First-principles data

HSE06 hybrid DFT run on monoclinic LiCuP2 (space group C2/m), at the lattice parameters of LiAuP2 finished: theoretical band gap = 0.71 eV
AM05 run on monoclinic Al4N3Sb (space group Pm) finished: theoretical band gap = 0.00 eV
HSE06 hybrid DFT run on monoclinic Al3PAsSb (space group Cm), under 0.5 GPa pressure finished: theoretical band gap = 1.47 eV
GW (G₀W₀@r²SCAN) run on monoclinic MgCdTeS (space group Pm) finished: theoretical band gap = 2.25 eV
SCAN+rVV10 run on hexagonal HgS (space group P63mc), at the lattice parameters of HgSe finished: theoretical band gap = 0.00 eV; vs observed: unstrained HgS (P3221): band gap = 2.0 eV
PBEsol+DMFT run on tetragonal Zr4NiSi (space group I422) finished: theoretical band gap = 0.00 eV
HSE06 hybrid DFT run on orthorhombic Zn3Se2Te (space group Imm2) finished: theoretical band gap = 2.10 eV
HSE06+D3(BJ) run on monoclinic AsS2 (space group C2/m) finished: theoretical band gap = 1.55 eV
AM05 run on tetragonal AuCu3Zn4 (space group P4/mmm), +4.5% shear deformation between [100] and [001] finished: theoretical band gap = 0.00 eV
TASK run on rhombohedral Pb3Ge2Se2Te3 (space group R3m) finished: theoretical band gap = 1.45 eV
r2SCAN meta-GGA run on L12 TiIr3 (space group Pm-3m), at 5 GPa finished: theoretical band gap = 0.00 eV
r²SCAN+D3(BJ) run on rhombohedral CdZn3Se4 (space group R3m), +2.4% biaxial strain in (11-20), no Poisson relaxation finished: theoretical band gap = 1.18 eV; vs observed: CdZn3Se4 (alloy, F-43m): band gap = 2.46 eV (film, 15 K, photoluminescence)
GW (G₀W₀@r²SCAN) run on SnGe3S8 (space group P-4) finished: theoretical band gap = 3.76 eV
DD-RSH-CAM+SOC run on trigonal Ga4Al4TeSe7 (space group P3m1), -1% axial strain in the [11-20] direction finished: theoretical band gap = 1.21 eV
HSE06+D3 run on monoclinic InAlCl6 (space group C2), (001) plane strained biaxially by +1% finished: theoretical band gap = 5.22 eV
HSE06+D3 run on trigonal ScAgTe2 (space group P-3m1) finished: theoretical band gap = 0.83 eV
PBEsol+D3(BJ) run on tetragonal Hg2SnSiAs4 (space group I-4) finished: theoretical band gap = 0.00 eV
DD-r²SCANH run on tetragonal MgZnS2 (space group I41/amd) finished: theoretical band gap = 2.27 eV
r2SCAN meta-GGA run on tetragonal MgSnZn2Te4 (space group I-4) finished: theoretical band gap = 0.91 eV
HSE06 hybrid DFT run on monoclinic CsKWO2F4 (space group Cm) finished: theoretical band gap = 4.60 eV
HSE06 hybrid DFT run on Sc2Al3N5 (space group Imm2) finished: theoretical band gap = 3.89 eV
r2SCAN meta-GGA run on orthorhombic RbAgO2 (space group Pmmm) finished: theoretical band gap = 1.01 eV
DFT (PBEsol) run on Sr3Mg2Cu2As4 (space group P-3m1) finished: theoretical band gap = 0.30 eV
optB86b-vdW run on Rb3AuC4N4 (space group R3c) finished: theoretical band gap = 4.28 eV
DFT-LDA run on trigonal SrCl2 (space group P-3m1) finished: theoretical band gap = 4.84 eV; vs observed: SrCl2 (Fm-3m): band gap = 7.5 eV
HSE06 hybrid DFT run on rhombohedral Ga5P3Sb2 (space group R3m) finished: theoretical band gap = 0.36 eV
r2SCAN meta-GGA run on orthorhombic Hf2VCN2 (space group Imm2), at the lattice parameters of Hf2TiCN2 finished: theoretical band gap = 0.00 eV
rev-vdW-DF2 run on NiGaO3 (space group P63/mmc), +1% biaxial strain in the (11-20) plane, other dimensions held finished: theoretical band gap = 0.00 eV
DFT-LDA run on LiNbO3-type ZnGeO3 (space group R3c) finished: theoretical band gap = 1.82 eV
HSE06 hybrid DFT run on monoclinic BaIr2Cu (space group Cm) finished: theoretical band gap = 0.00 eV
r2SCAN meta-GGA run on monoclinic NbW2S4 (space group C2/m) finished: theoretical band gap = 0.00 eV
HSE06 hybrid DFT run on cubic SrAg2In (space group F-43m) finished: theoretical band gap = 0.00 eV